Calculations on ZnSiN2 [R-3m] (+1.6% uniaxial strain along [0001]) with DFT (PBEsol) yield a volume of 8.7 Å³ per atom. With hybrid DFT (HSE06), we obtain for rhombohedral Ti$_{2}$PdN [R$\bar{3}$m, no. 166] a near-Fermi-level density of states (DOS, window half-width ≈ 0.2 eV) of 0.390 states/eV per atom and an average v$_{F}$ of 4.449 10⁵ m/s. With HSEsol, we obtain for triclinic Ag$_{2}$Sn [P$\bar{1}$, no. 2] a volume of 19.2 Å³ per atom. With DFT (r2SCAN), we obtain for PbLaNaSeTe2 [Cmcm] a density of 6.127 g cm⁻³, a mean nearest-neighbour distance of 2.953 Å, an a-axis lattice constant of 4.663 Å, a lattice parameter b of 14.53 Å, a c-axis lattice parameter of 11.26 Å and an average Na-site bond length (4 nearest neighbors) of 2.851 Å. With GFN1-xTB (tight binding), we obtain for orthorhombic In$_{2}$GaP$_{3}$ [Cmc2$_{1}$, no. 36] (remark: without LO-TO splitting) a highest Γ-point phonon frequency of 361 1/cm. Calculations on tetragonal GdSeF [P4/nmm, no. 129] (with the lattice vectors of GdSF) with PBEsol+U yield a largest local spin magnetic moment μ$_{spin}$ of 6.866 Bohr magnetons. With DFT (r2SCAN), we obtain for cubic Mg$_{3}$Al [Fm$\bar{3}$m, no. 225] a volume of 20.5 Å³ per atom. With DFT (r2SCAN), we obtain for trigonal ordered Mg$_{0.5}$Hg$_{0.5}$S [P3m1, no. 156] (+1.5% strain applied along the [1$\bar{1}$00] axis) (remark: without LO-TO splitting) a highest Γ-point phonon frequency of 358 1/cm. With HSEsol+SOC, we obtain for InSeO3F [P21/m] a volume of 14.6 Å³ per atom. Calculations on trigonal Bi$_{4}$As$_{2}$Se$_{3}$ [P$\bar{3}$m1, no. 164] with PBEsol+D3(BJ) yield a volume of 26.0 Å³ per atom. Calculations on monoclinic BiSb$_{3}$Se$_{6}$ [Pm, no. 6] with r2SCAN+D3(BJ) yield a directional harmonic mean hole mass ⟨1/m$_{h}$*⟩⁻¹ of 0.229 m_e, a G$_{VRH}$ of 19.36 GPa, an isotropic Young's modulus in the Voigt–Reuss–Hill (VRH) scheme of 47.73 GPa and a Poisson's ratio (Hill) of 0.233. With hybrid DFT (HSE06), we obtain for rhombohedral ordered In$_{0.2}$Ga$_{0.8}$P$_{0.2}$As$_{0.8}$ [R3m, no. 160] (1 GPa) a relative change in volume ΔV/V$_{0}$ of -1.361 %. Calculations on Zn7S2Se3Te2 [R3m] with DFT (PBEsol) (remark: doubtful) yield a κ$_{L}$ along the c axis at 300 K of 6.958 W/m-K. Calculations on orthorhombic KRbCdFCl$_{3}$ [Imm2, no. 44] with DFT (PBEsol) (remark: doubtful: the cell and its end members may not have kept one structure) yield a Rb$_{2}$CdFCl$_{3}$–K$_{2}$CdFCl$_{3}$ mixing energy (Immm endmembers as reference) of 0.465 meV/atom. With HISS, we obtain for orthorhombic Ti$_{3}$MoIr$_{2}$ [Cmmm, no. 65] (+1% biaxial strain parallel to (001), zero out-of-plane strain) a near-Fermi-level density of states (DOS, window half-width ≈ 0.2 eV) of 0.112 states/eV per atom, a strain-induced change in total energy of 5.714 meV/atom and a half-trace of the in-plane stress tensor (compression negative) of 6.108 GPa. Calculations on β-MoGe2 [I4/mmm] (-0.8% uniaxial strain along [001]) with hybrid DFT (HSE06) yield a near-Fermi-level density of states (DOS, window half-width ≈ 0.2 eV) of 0.062 states/eV per atom, a strain-induced change in total energy of 1.133 meV/atom and a uniaxial stress (tension positive) of -3.116 GPa. Calculations on BaW2Se6 [C2/m] with HISS+SOC yield a lowest zone-centre optic mode frequency (negative when imaginary) of 16.60 1/cm. With hybrid DFT (HSE06), we obtain for tetragonal CdAs$_{2}$ [I4$_{1}$22, no. 98] (-2.25% strain applied along the [110] axis) (remark: without LO-TO splitting) a highest Γ-point phonon frequency of 267 1/cm. Calculations on rhombohedral TlRhF$_{6}$ [R$\bar{3}$, no. 148] with DFT (r2SCAN) (remark: without LO-TO splitting) yield a highest Γ-point phonon frequency of 524 1/cm. With DFT (PBEsol), we obtain for L12 Mn$_{3}$Ge (+2.4% [001] uniaxial strain, lateral dimensions fixed) a near-Fermi-level density of states (DOS, window half-width ≈ 0.2 eV) of 1.167 states/eV per atom, an average v$_{F}$ of 1.843 10⁵ m/s, an electron spin polarization in an energy window around E$_{F}$ of 56.93 %, a largest local spin magnetic moment μ$_{spin}$ of 1.746 Bohr magnetons, a strain-induced change in total energy of 5.124 meV/atom and a uniaxial stress (tension positive) of 5.653 GPa. Experiment gives unstrained Mn3Ge (Pm-3m) an ordered moment of 0.87 μB (powder, for Mn, saturation magnetisation per Mn). Calculations on trigonal Pd$_{2}$CuAl$_{3}$ [P$\bar{3}$m1, no. 164] with DFT (r2SCAN) (remark: without LO-TO splitting) yield a highest Γ-point phonon frequency of 296 1/cm. With hybrid DFT (HSE06), we obtain for monoclinic Sc$_{6}$In$_{2}$GaS$_{3}$ [C2/m, no. 12] a formation enthalpy of -1.29 eV per atom. Calculations on L12 CrPt3 [Pm-3m] (-1.5% biaxial strain in the (001) plane) with DFT (r2SCAN) yield a net spin moment of 0.74 μ_B/atom. In experiments on unstrained CrPt3 (Cu3Au type, Pm-3m), the saturation moment per atom is 0.545 μB (0 K, ordered state). With M06-SX, we obtain for monoclinic Ag$_{2}$CdGeSe$_{2}$Te$_{2}$ [C2, no. 5] (-1% strain applied along the [010] axis) a calculated E$_{gap}$ of 0.85 eV. With DFT (r2SCAN), we obtain for VP4 [C2/m] a near-Fermi-level density of states (DOS, window half-width ≈ 0.2 eV) of 0.383 states/eV per atom, an orientationally averaged unscreened plasma frequency of 3.788 eV and a direction-averaged resistivity scaling figure of merit (ρ$_{0λ}$) of 17.24 10⁻¹⁶ Ω m². With rVV10, we obtain for VSSe [P3m1] a volume of 19.4 Å³ per atom. Calculations on orthorhombic RbTlAu$_{2}$I$_{4}$ [I222, no. 23] with r2SCAN+D3(BJ) yield a volume of 38.6 Å³ per atom. With rVV10, we obtain for tetragonal Y$_{2}$Sc$_{2}$CSb$_{2}$ [I4/mmm, no. 139] a calculated E$_{gap}$ of 0.00 eV. Calculations on Li9NSe3 [Pm-3m] with DFT (PBEsol) yield a static ε$_{r}$ of 11.0. Calculations on tetragonal CaMg$_{2}$Pt$_{2}$ [I4/mmm, no. 139] with vdW-DF2 yield a volume of 22.1 Å³ per atom. With BLYP, we obtain for monoclinic ordered CaCd$_{1.5}$Zn$_{0.5}$O$_{3}$ [C2, no. 5] a formation enthalpy of -1.93 eV per atom. With DFT (PBEsol), we obtain for trigonal NiTiAl$_{2}$ [P3m1, no. 156] a lowest zone-centre optic mode frequency (negative when imaginary) of 84.85 1/cm, a ρ$_{ph}$(300 K) in the ab plane of 124.5 μΩ·cm, a phonon-limited resistivity along the c axis at 300 K of 91.09 μΩ·cm, an electron-phonon interaction constant lambda of 0.842 and an electron MFP at 300 K of 2.149 nm.